DFT results

Calculations on the (100) surface of Sr2CoTcO6 (I4/m) (10.9 Å film) with HISS (remark: not the ground state) yield a net moment of 0.20 μB/atom.
Calculations on LiFePb2O6 (R3) with LDA+SOC yield a net moment of 0.12 μB/atom.
Calculations on the (110) surface of Pd3NiCu2 (P4/mmm) (6.2 Å film) with DFT-r2SCAN yield a net moment of 0.27 μB/atom.
Calculations on NaErO2 (R-3m) with DFT-PBEsol yield a net moment of 0.75 μB/atom.
With DFT-PBEsol, we obtain for the (101) surface of HfVAu4 (P4/mmm) (6.4 Å film) a net moment of 0.00 μB/atom.
Calculations on the (11-20) surface of SrCoSeO6 (P312) (7.3 Å film) with r²SCAN+rVV10 yield a net moment of 0.26 μB/atom.
Calculations on the (10-10) surface of TaFeB (P-62m) (15.3 Å film) with DFT-PBEsol yield a net moment of 0.04 μB/atom.
Calculations on a film, in (001) orientation, of silver ferrite (about 10 Å thick (on the ordered crystal's own axes), with Na for the outermost Ag) with HISS (remark: doubtful: the run may have ended in a false, metastable or unconverged electronic or spin state) yield a net moment of 0.50 μB/atom.
With MS0, we obtain for the (100) surface of Fe7Co (I4/mmm) (9.9 Å film) a net moment of 2.59 μB/atom.
Calculations on rhombohedral lanthanum cobalt manganite with r²SCAN+rVV10 yield a net moment of 0.60 μB/atom. As measured, La2CoMnO6 (P21/c) has a saturation moment per atom of 0.568 μB (powder, 5 K, vibrating-sample magnetometry at 5 T).
Calculations on the (100) surface of CeZn2Al2 (I4/mmm) (6.2 Å film) with DFT-PBEsol (remark: doubtful) yield a net moment of 0.08 μB/atom.
Calculations on the (100) surface of FePd2Cu (I4/mmm) (7.8 Å film) with DFT-r2SCAN yield a net moment of 1.02 μB/atom.
Calculations on Nb2Fe3Al (P63/mmc) with DFT-HSE06 yield a net moment of 1.02 μB/atom.
Calculations on CaNd2Ni4Ga2 (C2/m) with r²SCAN+SOC yield a net moment of 0.74 μB/atom.
With HSE03, we obtain for a sheet of GdTe3 (Cmcm) (2 layers) a net moment of 1.75 μB/atom.
With v2-sregTM, we obtain for the (100) surface of TaFePt2 (I4/mmm) (3.8 Å film) a net moment of 0.60 μB/atom.
With DFT-PBEsol, we obtain for the (110) surface of HfCrRuAl (F-43m) (19.8 Å film) a net moment of 0.76 μB/atom.
Calculations on a film, in (110) orientation, of NaBa2RuO6 (about 12 Å thick, with C for the outermost O) with DFT-HSE06 yield a net moment of 0.20 μB/atom.
With DFT-r2SCAN, we obtain for the (100) surface of HoCo2Si2 (I4/mmm) (3.8 Å film) a net moment of 1.25 μB/atom.
With DFT-PBEsol, we obtain for MnFe2Co (P-6m2) a net moment of 0.34 μB/atom.
Calculations on a film, in (100) orientation, of Mg2Ru2Sn (about 10 Å thick (on the ordered crystal's own axes), with Ag for the outermost Mg) with DFT-PBEsol yield a net moment of 0.10 μB/atom.
With DFT (LDA), we obtain for MgMn2Rh3 (P4/mmm) a net moment of 1.27 μB/atom.
With DFT-PBEsol, we obtain for Ti3Co8Al (Pmmm) a net moment of 0.09 μB/atom.
With DFT-PBEsol, we obtain for the (110) surface of dimanganese arsenide (F-43m) (3.9 Å film) (remark: doubtful) a net moment of 0.31 μB/atom.
Calculations on IrCoNiAl3 (Amm2) with DFT-HSE06 yield a net moment of 0.24 μB/atom.
Calculations on a film, in (001) orientation, of protactinium tetrachloride (about 8 Å thick) with DFT-r2SCAN yield a net moment of 0.20 μB/atom.
Calculations on the (010) surface of TiNiAl6 (C2/m) (3.9 Å film) with DFT (LDA) (remark: doubtful: the smearing may have much effect on the result) yield a net moment of 0.07 μB/atom.
With DFT (LDA), we obtain for the (100) surface of PuCu2Si2 (I4/mmm) (3.9 Å film) (remark: not the ground state) a net moment of 1.04 μB/atom.
Calculations on the (001) surface of Fe2Al3 (I4/mmm) (21.4 Å film) with WC yield a net moment of 0.00 μB/atom.
With N12, we obtain for CoNi2Zn (P4/mmm) a net moment of 0.56 μB/atom.
Calculations on the (010) surface of MnOF2 (P21/c) (9.8 Å film) with DFT-HSE06 yield a net moment of 1.00 μB/atom.
Calculations on the (110) surface of Cs2NaTiCl6 (Fm-3m) (10.9 Å film) with DFT-r2SCAN yield a net moment of 0.10 μB/atom.